Computed values

Calculations on tolbachite (cupric chloride) (C2/m) with revPBE+D3 (remark: in its own antiferromagnetic order) yield a magnetic moment of 0.0 μB/atom.
With PBE0, we obtain for Sc₂Al (P6₃/mmc) a spin moment of Sc of 0.17 μB.
Calculations on Sr₃Cu₂Sc₂O₅S₂ (I4/mmm) with r2SCAN0 yield a volume of 15 Å³/atom. Experimentally, it has a volume of 15.42 Å³/atom (diffraction).
Calculations on gamma-CuBr (F-43m) with r2SCANh yield an electronic permittivity of 4.45. In experiments on CuBr (F-43m), the electronic permittivity is 4.08 (zincblende).
Calculations on Cs₂SnP₂Se₆ (P2₁/c) with DFT (LDA) yield a lattice constant a of 9.819 Å, a lattice constant b of 12.313 Å, a lattice constant c of 11.070 Å and a cell angle β of 94.44 degrees.
With revPBE, we obtain for CaAlSiN3 (Cc) a formation energy of -1.1 eV/atom.
Calculations on C15 ScCo₂ with DFT-r2SCAN yield a cohesive energy of 4.77 eV per atom.
Calculations on CrSi (P213) with MS2 yield a spin moment of Cr of 1.06 μB.